MACE-MPA-0 (machine-learned potential) run on Ba1 La1 N1 O1 in R3m, rhombohedral, +1.5% equibiaxial strain in (10-10) finished: volume = 20.4 Å³/atom
rev-vdW-DF2 run on SrPdBr6 in R-3m finished: volume = 32.3 Å³/atom
DFT-PBEsol run on N1 O1 Ta1 in C2/m, monoclinic, -1.2% equibiaxial strain in (100) (remark: without LO-TO splitting) finished: top optical phonon = 953 cm-1; vs observed: unstrained N1 O1 Ta1 (P21/c): highest zone-centre phonon = 835 cm⁻¹ (powder, Raman at ambient conditions)
EAM (force field) run on Ag4 Au1 in Immm, orthorhombic finished: volume = 16.9 Å³/atom
DFT (r2SCAN) run on Co1 O3 Ti1 in R-3, rhombohedral finished: largest spin moment on one atom = 2.604 μB; vs observed: ordered moment = 3.08 μB (ilmenite, for Co, 1.5 K, neutron powder diffraction)
LDA+U run on F6 In1 Sb1 V1 in P3, trigonal, +1% equibiaxial strain in (0001) finished: largest spin moment on one atom = 2.616 μB
hybrid DFT (HSE06) run on Ni2CuAl3 in Cmmm finished: bulk modulus = 154 GPa
PET-OMat-S (machine-learned potential) run on Mn2 Ni1 Pt9 in P-3m1, trigonal, +0.8% equibiaxial strain in (0001) finished: lowest optical phonon at the zone centre (negative if imaginary) = 66.10 cm⁻¹